DFT results

- Pb3O4 (Pbam, #55): r2SCAN volume 17.0 Å³ per atom [experiment: Pb3O4 (P42/mbc): volume = 18.20 Å³/atom (293 K, diffraction)]
- Na2CdO2 (I4/mmm, #139): TM volume 15.2 Å³ per atom
- Pd3Ge2 (P-3m1, #164): r2SCAN volume 16.3 Å³ per atom
- Mg4Sc4ZnNi (Cmmm, #65): SevenNet-l3i5 (machine-learned potential) (remark: doubtful: it relaxed to a cell whose proportions differ from the given one's by over 8%) volume 21.2 Å³ per atom
- ZrTiTe4 (C2/m), at 2 GPa: r²SCAN+D3(BJ) volume 27.3 Å³ per atom
- ordered In0.6Ga0.4As (Imm2, #44): PBEsol volume 25.9 Å³ per atom
- BaSrMo2O8 (I-4m2): PET-MAD-S 1.6 (machine-learned potential) volume 18.0 Å³ per atom
- NbS (I4_1md, #109): HSE06 volume 15.2 Å³ per atom [experiment: NbS (P-6m2): volume = 15.55 Å³/atom (diffraction)]